First-principles data

[r2SCAN+U+rVV10] Ca2MnGaO5 [#46]: volume per atom = 12.1 Å3/atom
[DFT (r2SCAN)] Os2TiSn [Fm-3m]: volume per atom = 15.6 Å3/atom
[DFT (r2SCAN)] LuAl3O6 [#146]: ΔH_f = -3.36 eV/atom
[r2SCAN+rVV10] TaNb2S6 [#162]: volume per atom = 19.5 Å3/atom
[r2SCAN+rVV10] rubidium lead trichloride [#62]: calculated minimum direct band gap = 2.99 eV
[r2SCAN+rVV10] K2SnSiTe4 [I-42m]: magnetic moment per atom = 0.00 μ_B/atom
[DFT (r2SCAN)] Y2Pt3Si [#191]: volume per atom = 20.0 Å3/atom
[r2SCAN+rVV10] Ba4(Se2)(SeH)2F4 [I4/mmm]: calculated E_gap = 1.80 eV
[DFT (r2SCAN)] GdBiMn2O6 [#26] (remark: the magnetic order is undecided): maximum local magnetic moment = 6.86 Bohr magnetons, saturation magnetic polarisation J_s = 0.10 T
[DFT (r2SCAN)] CsCu2F7 [#51]: ΔH_f = -1.97 eV/atom
[DFT-PBE] Cr2TaO6 [#136]: ρ = 6.66 g/cm^3, energy above the convex hull of competing phases = 7 meV per atom, energy of cohesion = 6.18 eV/atom, DOS at the Fermi level = 0.26 per eV per atom
[r2SCAN+U] V2F5 [C2/c]: volume per atom = 12.6 Å3/atom
[the Bethe-Salpeter equation (on r2SCAN's bands, from HSE06's gap)] Cs2AgBiI6 [P-3m1], gap: HSE06: first optically allowed excitonic transition energy (using the HSE06 bandgap) = 2.40 eV
[r2SCAN+rVV10] Rb3Bi2Br9 [#1]: calculated E_gap = 3.18 eV [experiment: Rb3Bi2Br9 (orthorhombic, Pnma): band gap = 2.62 eV]
[r2SCAN+rVV10] CoMn3Se4 [#121]: ΔH_f = -0.74 eV/atom
[r2SCAN+rVV10] rhombohedral La2NiMnO6 [R-3]: volume per atom = 11.4 Å3/atom
[DFT-PBE] MgTeO3 [P63mc]: calculated minimum direct band gap = 4.26 eV
[r2SCAN+U] Ca3MnO4 [#13]: ρ = 3.81 g/cm^3, energy above the convex hull of competing phases = 20 meV per atom
[r2SCAN+rVV10] SrPtAl3 [#107]: ΔH_f = -0.71 eV/atom
[DFT (r2SCAN)] lanthanum silver oxysulfide [#129]: volume per atom = 18.8 Å3/atom [experiment: volume = 18.53 Å³/atom (diffraction)]
[DFT (r2SCAN)] ThPuTe2 [#225] (remark: the magnetic order is undecided): magnetic moment per atom = 0.00 μ_B/atom
[DFT (r2SCAN)] VMnP2 [#31]: ρ = 5.00 g/cm^3, energy above the convex hull of competing phases = 6 meV per atom, energy of cohesion = 4.40 eV/atom, DOS at the Fermi level = 0.22 per eV per atom
[DFT (r2SCAN)] NaBi(BO3)2 [R-3c]: ρ = 5.00 g/cm^3, energy above the convex hull of competing phases = 36 meV per atom, energy of cohesion = 5.22 eV/atom
[DFT (r2SCAN)] RbPb3 [P63/mmc]: DOS(E_F)/(mean DOS on the fuller side) = 0.86, average electronic DOS on the fuller side of E_F = 0.49 per eV per atom